First-principles data

rigid-ion Morse (force field) gives ZrTiO₄ [Cmmm, orthorhombic] (-0.5% (001) biaxial strain) a volume of 11.5 Å³/atom.

DFT (PBEsol) gives BaNi₂AsSb [I4mm, tetragonal] (+4.5% axial strain in the [001] direction) a volume of 21.3 Å³/atom.

DFT-LDA gives AgCu [P3m1, trigonal] (-0.75% (11-20) biaxial strain) a volume of 13.6 Å³/atom.

DFT (PBE) gives B1 YSe a volume of 24.0 Å³/atom. Measurements on it find a volume of 23.76 Å³/atom (diffraction).

DFT (r2SCAN) predicts that LuAlTa₂O₈ [P2, monoclinic] has a volume of 11.2 Å³/atom.

DFT (PBE) gives GaAlAs₂ [P3m1, trigonal] a volume of 23.7 Å³/atom.

DFT (PBEsol) predicts that ZrHfO₄ [Pnc2, orthorhombic] has a volume of 12.2 Å³/atom.

DFT-LDA predicts that PbMg4SeTe4 [R3m] has a volume of 33.4 Å³/atom.

DFT (PBEsol) predicts that B2 FeRh has a volume of 13.0 Å³/atom. As measured, it has a volume of 13.41 Å³/atom (diffraction).

DFT (PBE) gives MnCoPd3Ni3 [P-4m2] (-1% biaxial strain in the (001) plane) a volume of 13.0 Å³/atom.

DFT (PBEsol) gives calcite-type InBO₃ [R-3c, rhombohedral] (-1.5% (0001) biaxial strain) a volume of 10.4 Å³/atom. As measured, unstrained InBO3 (R-3c) has a volume of 10.36 Å³/atom (296 K, diffraction).

DFT (r2SCAN) gives Sr3HfTiO7 [I4mm] (-1% biaxial strain in the (110) plane) a volume of 13.7 Å³/atom.